{"formula": "Zn₂STe", "sg": "P-4m2, #115", "case": "(001) biaxial strain, ε = -1.5%", "xc": "MACE-MPA-0 (machine-learned potential)", "energy difference ΔE with respect to the unstrained lattice [meV per atom]": 2.294, "average in-plane stress (tensile positive) [GPa]": -0.989}
{"formula": "Al2CGe", "sg": "P63/mmc", "xc": "MACE-MPA-0 (machine-learned potential)", "elastic stiffness coefficient c44 [GPa]": 12.15, "ν_VRH": 0.359, "longitudinal acoustic velocity (polycrystalline average) [km s⁻¹]": 6.011, "shear sound speed (polycrystalline) [km s⁻¹]": 2.818, "Debye characteristic temperature from elastic data [K]": 392.3}
{"formula": "TiBr₂", "sg": "Fm-3m, #225", "xc": "WC", "magnetic moment per atom [Bohr magnetons per atom]": 0.67}
{"formula": "TiTa₂N₃", "sg": "P-6m2, #187", "xc": "LDA", "formation energy from the elements [eV atom⁻¹]": -1.66}
{"formula": "zinc-blende ZnS", "case": "at 10 gigapascals", "xc": "HSE06@PBE", "theoretical band gap [eV]": 3.95, "observed": "ZnS (zinc blende, F-43m) at ambient pressure: band gap = 3.68 eV (direct, bulk)"}
{"formula": "TaSi", "sg": "Pm-3m, #221", "xc": "PBEsol", "volumetric mass density [g/cm3]": 11.40, "avg. NN distance rNN [Å]": 2.704, "a-axis lattice constant [Å]": 3.123, "mean distance between the silicon site and the 8 closest atoms [Å]": 2.704}
{"formula": "alpha-GeTe", "sg": "R3m", "case": "+1.6% biaxial strain in the (0001) plane, other dimensions held", "xc": "SCAN", "remark": "doubtful", "hole eff. mass (directional harmonic avg.) [m0]": 0.081, "observed": "GeTe (R3m): hole mass = 0.3 m_e (2e+20 carriers per cm³, density-of-states)"}
{"formula": "WRu₂Al", "sg": "Fm-3m, #225", "xc": "MACE-MPA-0 (machine-learned potential)", "compression modulus [GPa]": 300}
{"formula": "hexagonal K₃Sb", "xc": "WC", "average electron effective mass [m0]": 0.12}
{"formula": "Ca₂PbN₂", "sg": "I4/mmm, #139", "xc": "PBEsol", "volume per atom [Å³/atom]": 17.0}
{"formula": "AlB2-type NbB₂", "sg": "P6/mmm, #191", "case": "at 4 gigapascals", "xc": "PET-OMAD-S (machine-learned potential)", "shear modulus (VRH average) [GPa]": 195.2, "Hill-averaged Young's modulus [GPa]": 468.5, "elastic stiffness coefficient c11 [GPa]": 546.3, "elastic stiffness coefficient c12 [GPa]": 107.0, "elastic stiffness coefficient c13 [GPa]": 172.7, "elastic stiffness coefficient c33 [GPa]": 362.7, "observed": "NbB2 (P6/mmm) at ambient pressure: Young's modulus = 630 GPa"}
{"formula": "hexagonal CdTe", "case": "at 4.5 gigapascals", "xc": "PBEsol", "volume per atom [Å³/atom]": 31.3, "observed": "CdTe (F-43m) at ambient pressure: volume = 34.01 Å³/atom (diffraction)"}